Simulation summary

Crystal	Symmetry	System	Functional	Remark	Computed band gap Eg [eV]	experimental value
wurtzite MnO	-	-	SCAN+rVV10	not the ground state	0.00	MnO (Fm-3m): band gap 3.6 eV (298 K)
BaSrGa4O8	#162	-	RS-DDH	-	5.79	-
ZnCd4S2Se3	#160	-	HSE06 hybrid DFT	-	1.57	-
TiGaSi	Cmcm	+1.6% uniaxial strain along [010]	r2SCAN+SOC	-	0.00	-
ordered Cd0.25Zn0.75O	#115	-	HSE06 hybrid DFT	-	1.81	Cd0.25Zn0.75O (alloy, P63mc): band gap 2.46 eV (film, near-band-edge luminescence)
Al2TeSe4	#87	-1% biaxial strain in the (001) plane	DD-r2SCANH	-	2.33	-
KMgAgTe2	#119	-	GW (G0W0 from PBE)	-	2.27	-
ScIn2N3	#71	-	r2SCANh	-	1.95	-
Li3MoO3F3	#146	-	HSE06 hybrid DFT	-	5.61	-
zinc-blende CdSe	#216	-	DD-r2SCANH	-	1.53	band gap 1.7 eV (zincblende, 300 K)
HgCd3SeTe3	#156	-	HSE06 hybrid DFT	-	0.73	-
HgSn4SeTe4	I4mm	-	HSE06 hybrid DFT	-	0.00	-
Ti4In	#71	-	optB88-vdW	-	0.00	-
BaCa2S3	Immm	-	HSE06 hybrid DFT	-	2.74	-
HfV2C	#65	on the lattice of HfTi2C	HSE06 hybrid DFT	-	0.00	-
InAt3	C2/m	-	HSE06+D3(BJ)	-	1.42	-
CdZn3SeTe3	Amm2	-	GW (G0W0 from r2SCAN)	-	1.88	-
ordered Ti0.5Zr0.5Zn	#123	-	PBEsol+DMFT	-	0.00	-
MoNiCu	#107	-	HISS	-	0.00	-
La2Ag3AuSi4	#21	-	HSE06 hybrid DFT	-	0.00	-
RbAgCaH4	#107	-	evGW0@r2SCAN	-	3.35	-
CsIO3	#160	-	GW (G0W0 from PBE)	-	5.03	band gap 4.2 eV (powder)
TiGeO4	#14	-	DD-r2SCANH	-	3.44	-
HgSnS	#156	-	DFT-LDA	-	0.00	-